ethenetetracarbonitrile in P$\bar{4}$3m, #215 | r2SCAN+D3(BJ) | theoretical bandgap: 4.45 eV
Pb$_4$MgS$_3$Se$_2$ in R3m, #160 | SCAN+rVV10 | hole conductivity effective mass (directional harmonic mean): 0.856 mₑ
Sn$_2$CuAg$_2$ in I4/mmm, #139 | hybrid DFT (HSE06) | volume: 20.4 Å^3/atom
rhenium(VI) chloride in P$\bar{3}$1m, #162, biaxial ε$_∥$ = -1%, (0001) plane | r2SCAN+rVV10 | theoretical bandgap: 0.00 eV
Cu$_2$Rh$_7$Sr$_3$ in R$\bar{3}$m, #166 | DFT (r2SCAN) | volume: 17.8 Å^3/atom
GaRu$_3$ in Pm$\bar{3}$m, #221 | hybrid DFT (HSE06) | theoretical bandgap: 0.00 eV
hexagonal close-packed molybdenum | HSE03 | theoretical bandgap: 0.00 eV [expt.: Mo (Im-3m): band gap = 0 eV (a metal, no gap)]
RhCo$_3$Pt$_2$ in Pmm2, #25 | DFT-PBEsol | net magnetic moment μ: 1.11 μ_B/atom